compound, system, functional, electron affinity [eV], lab value
gamma-InSe, "2D form, 1 monolayer", r2SCAN+D3(BJ), 4.21, "InSe (layered, R3m): electron affinity = 4.45 eV (few layers)"